Computed values

Compound; Space group; Case; Functional; Remark; Calculated band gap [eV]; experiment
ZnO2; Pa-3; -; LDA+U; -; 2.93; ZnO2 (Pa-3): band gap 4.6 eV (nanostructure, optical absorption)
tetragonal InPdHf₂; P4/mmm; constrained to the Hf₂CuIn lattice; HSE06; -; 0.00; -
rhombohedral LaCaNO; R3m; constrained to the SrLaNO lattice; HSE06; -; 3.08; -
orthorhombic AgPtCoSc; Pmmm; -; HSE06; -; 0.00; -
Pb2GeSeTe2; Imm2; on the lattice of Pb2SnSeTe2; optB88-vdW; -; 0.75; -
monoclinic Na₂H₂S; C2/c; -; B1WC; -; 4.74; -
rhombohedral InNa₂AsI₆; R3; -; PBEsol; -; 0.65; -
rhombohedral ZnCd₅SSe₅; R3; (0001) plane strained biaxially by -1%; HSE12s; -; 1.85; -
tetragonal Al₃InSb₄; I4̄2m; -; rSCAN; -; 1.30; -
monoclinic GaInSc₂N₄; C2/m; -; PBEsol; -; 1.68; -
tetragonal Ga₂NaRbSi₂; P4mm; -; HSE12s; -; 0.00; -
orthorhombic Ga₃B₂As₄Sb; Imm2; -; HSE06; doubtful; 0.30; -
rhombohedral AlGa₃BP₅; R3m; ε_[112̄0] = -1.5%, uniaxial; TM; -; 0.83; -
orthorhombic Ca₃Te₂Se; Immm; -; HSE06; -; 2.37; -
monoclinic Pt₂NbTa; C2/m; (001) plane strained biaxially by +0.8%; BEEF-vdW; -; 0.00; -
tetragonal SnAuAg; I4mm; -; PBEsol; -; 0.00; -